| Compound | Space group | Case | expt. | Theory | Remark | Result |
|---|---|---|---|---|---|---|
| Mg5Se4Te | I-4m2 | - | - | rVV10 | without LO-TO splitting | maximum zone-center phonon frequency (no LO-TO splitting) 311 cm⁻¹ |
| M-type gadolinium tantalate | - | - | saturation moment per atom = 1.147 μB (powder, saturating magnetisation at 2 K and 9 T) | PBEsol+SOC | - | total magnetic moment per atom 1.16 μB per atom |
| Zr2InAl | Pmmm | (110) surface, 5.0 Å film | - | SG4 | - | calculated E_g 0.00 eV |
| Na2InGaS4 | I-4 | - | - | HSE06 | - | heat of formation -1.02 eV/atom |